DFT results

At the r2SCAN+D4 level, NCl$_{5}$ (nitrogen pentachloride) in R3m shows a mass density of 2.06 g/cc and an energy above the convex hull of competing phases of 351 meV atom⁻¹. According to HSE06, KNaO in P$\bar{4}$3m has a V/N of 17.8 Å³ per atom. In the lab, CrCl3 (C2/m) shows an optical gap of 3.1 eV (monoclinic layered, optical transmission). At the PBEsol+DMFT at 600 K, paramagnetic level, CrCl3 in C2/m shows a largest DMFT instantaneous local moment m$_{inst}$ along the spin quantisation axis of 3.21 μ_B, a largest long-lived local moment along one axis in paramagnetic DMFT of 3.0 μ_B and a calculated energy gap of the paramagnetic state from dynamical mean-field theory of 2.1 eV. According to r²SCAN, CoBeP in F-43m has a V/N of 11.1 Å³ per atom. At the r2SCAN+U level, NaCrF3 perovskite in P-1 shows a V/N of 12.7 Å³ per atom. According to HSE06, Au$_{2}$Cl$_{6}$Th in Ibam has a calculated VBM–CBM gap of 3.29 eV. At the HSE06 level, AlSiTe3 in P-31m shows a calculated smallest direct gap of 1.86 eV. According to PBE, MgNi$_{2}$Sb$_{2}$Ti in P$\bar{4}$m2 has a mass density of 6.63 g/cc, an energy above the convex hull of competing phases of -101 meV atom⁻¹ and a cohesive energy (E$_{coh}$) of 4.16 eV per atom. In experiments on CoKO2 (P4/nmm), the volume is 14.36 Å³/atom (diffraction). At the r2SCAN+U level, CoKO$_{2}$ in Ima2 shows a V/N of 15.5 Å³ per atom. According to r²SCAN, CuLiMn$_{2}$P$_{2}$ in P4$_{2}$22 has a mass density of 4.41 g/cc, an energy above the convex hull of competing phases of 10 meV atom⁻¹ and a cohesive energy (E$_{coh}$) of 3.68 eV per atom. At the r²SCAN level, ReF$_{5}$ (rhenium pentafluoride) in I4/m shows a largest local moment of 0.84 μ_B, a spontaneous magnetization of 0.00 T and an energetic preference for ferromagnetism over the lowest-lying alternative ordering of -67 meV per magnetic atom. According to HSE06, CuTeTl in Pnma has a calculated smallest direct gap of 1.35 eV. At the r²SCAN level, Ni$_{2}$SnZn in Fm$\bar{3}$m shows a net magnetic moment μ of 0.00 Bohr magnetons per atom. At the r²SCAN level, RhAs (rhodium monoarsenide) in Pnma shows a net magnetic moment μ of 0.00 Bohr magnetons per atom. According to HSE06, Bi$_{2}$Te$_{3}$Y$_{4}$ in P$\bar{3}$m1 has a calculated VBM–CBM gap of 0.34 eV. Measurements on RbCl (Fm-3m) find a band gap of 8.2 eV (NaCl type). At the r2SCAN+rVV10 level, rock-salt RbCl in Fm-3m shows a calculated smallest direct gap of 5.53 eV.